First-principles data

crystal & symmetry & case & functional & remark & result & measured \\
\hline
tetragonal B$_4$P$_3$As & I$\bar{4}$2m & under uniaxial strain of -3% in the [001] direction, other dimensions fixed & DFT-PBEsol & - & lowest zone-center optical phonon frequency (negative if imaginary) 250.6 cm^-1 & - \\
monoclinic BaCaMn$_4$As$_4$ & Pm & - & DFT-PBEsol & not the ground state & magnetization M 1.0 μ_B/atom & - \\
B3Sb2As & P3m1 & - & TASK & - & m$_e$* 0.29 m_0 & - \\
monoclinic In$_3$NAsSb & Cm & ordered Cm structure with 67% unlike-atom pairs & SevenNet-0 (machine-learned potential) & - & v$_t$ (polycrystal) 1.253 km s⁻¹; Debye temperature derived from elastic moduli 141.8 K & - \\
tetragonal CdPd$_5$Zn$_2$ & P4$_2$/mmc & - & MACE-MPA-0 (machine-learned potential) & - & atomic volume 16 Å3/atom & - \\
orthorhombic AgIrCu$_2$Al$_2$ & Fmm2 & - & DFT-PBEsol & - & lowest zone-center optical phonon frequency (negative if imaginary) -56.06 cm^-1 & - \\
MoMn2AlB4 & Pmmm & - & DFT-PBEsol & - & bulk modulus K 233 GPa & - \\
YFeCd5 & P4/mmm & -0.8% biaxial strain in the (110) plane & DFT-PBEsol & not the ground state & near-Fermi-level density of states (DOS, window half-width ≈ 0.4 eV) 0.836 states/eV per atom; largest atomic spin magnetic moment 2.536 μ_B; strain energy E$_s$ 0.810 meV atom⁻¹; direction-averaged in-plane stress σ$_{ip}$ (positive for tension) -0.823 GPa & - \\
orthorhombic Ti$_2$Pb$_3$ & Fdd2 & - & mBEEF & - & near-Fermi-level density of states (DOS, window half-width ≈ 0.2 eV) 0.772 states/eV per atom & - \\
rhombohedral Co$_5$Cu$_3$ & R$\bar{3}$m & - & EAM (force field) & - & atomic volume 11 Å3/atom & - \\
tetragonal PrNiSi & P4/nmm & - & PET-OMat-S (machine-learned potential) & without LO-TO splitting & maximum zone-center phonon frequency (no LO-TO splitting) 313 cm^-1 & - \\
CrPt12Sn3 & P4/mmm & - & SevenNet-l3i5 (machine-learned potential) & - & shear modulus (VRH average) 47.00 GPa; VRH-averaged elastic modulus E 131.0 GPa; single-crystal elastic constant C11 270.0 GPa; single-crystal elastic constant C12 180.0 GPa; single-crystal elastic constant C13 174.8 GPa; single-crystal elastic constant C33 245.5 GPa & - \\
orthorhombic Nb$_3$Co$_3$Pt$_2$ & Pmm2 & - & DFT-HSE06 & - & calculated E$_{gap}$ 0.0 eV & - \\
orthorhombic CaNiGe$_2$ & Cmcm & - & BLYP & doubtful: it includes the strain energy of another functional's geometry & E$_{form}$ -0.5 eV atom⁻¹ & - \\
monoclinic FePdNi$_4$ & C2/m & - & DFT-PBEsol & - & atomic volume 11 Å3/atom & - \\
cubic Au$_7$Al & Fm$\bar{3}$m & - & DFT-r2SCAN & - & cell length a 8.200 Å; density 16.93 g/cm^3; mean nearest-neighbour distance 2.899 Å & - \\
Al4Ti3O12 & R-3 & - & LAK & doubtful: it includes the strain energy of another functional's geometry & E$_{form}$ -3.3 eV atom⁻¹ & - \\
cubic Ga$_4$P$_3$N & Pm$\bar{3}$m & - & PET-OMat-S (machine-learned potential) & - & bulk modulus K 105 GPa & - \\
C6H6N2O4S & Cc & - & DFT (LDA) & - & calculated E$_g$ (direct) 2.695 eV & - \\
hexagonal NaTaO$_2$ & P6$_3$/mmc & - & DFT-HSE06 & - & m$_e$* 1.17 m_0 & - \\
rhombohedral CdHg$_3$S$_4$ & R3m & +1.6% axial strain in the [1$\bar{1}$00] direction & PET-OMAD-S+D3(BJ) (machine-learned potential) & - & atomic volume 24 Å3/atom & - \\
ilmenite-type ZnTiO3 & R-3 & - & PBEsol+DMFT & - & maximum long-time d-shell magnetic moment in the paramagnetic phase 0.000 μ_B; largest instantaneous d-electron local moment 1.171 μ_B & - \\
HgSbAs & R3m & - & SevenNet-0 (machine-learned potential) & doubtful: it includes the strain energy of another functional's geometry & E$_{form}$ 0.1 eV atom⁻¹ & - \\
FeInF6 & R-3m & - & HISS & not the ground state & magnetization M 0.6 μ_B/atom & - \\
hexagonal Zr$_2$CoSi$_3$ & P6$_3$/mmc & - & revTPSS & - & near-Fermi-level density of states (DOS, window half-width ≈ 0.4 eV) 0.510 states/eV per atom & - \\
Ta3WAs4 & Pm & - & DFT-r2SCAN & - & near-Fermi-level density of states (DOS, window half-width ≈ 0.4 eV) 0.368 states/eV per atom; relative energy E$_{rel}$ (reference: Cc ordering) -1.419 meV atom⁻¹ & - \\
hexagonal TiSe$_2$ & P6$_3$mc & under biaxial strain of -3% in the (0001) plane & r2SCAN+D3(BJ) & - & calculated E$_{gap}$ 0.0 eV & unstrained TiSe2 (P-3m1): band gap = 0.07 eV \\
tetragonal LuYTl$_6$ & P4/mmm & +3% [100]/[001] shear strain & DFT-r2SCAN & - & near-Fermi-level density of states (DOS, window half-width ≈ 0.2 eV) 0.452 states/eV per atom; strain energy E$_s$ 1.733 meV atom⁻¹; shearing stress 0.705 GPa & - \\
cubic LiNbCoAl & F$\bar{4}$3m & -2.4% axial strain in the [110] direction & DFT-r2SCAN & - & atomic volume 13 Å3/atom & - \\
tetragonal FeNi$_4$Zn$_3$ & P4/mmm & under biaxial strain of +2% in the (001) plane & DFT-r2SCAN & - & near-Fermi-level density of states (DOS, window half-width ≈ 0.2 eV) 0.472 states/eV per atom; spin polarization near E$_F$ -37.83 %; largest atomic spin magnetic moment 3.084 μ_B & - \\
tetragonal NiPtAuZn & P4/mmm & ferromagnetic & optPBE-vdW & - & E$_{form}$ -0.2 eV atom⁻¹ & - \\
orthorhombic ErFeC$_2$ & Amm2 & - & DFT-r2SCAN & - & magnetization M 1.2 μ_B/atom & - \\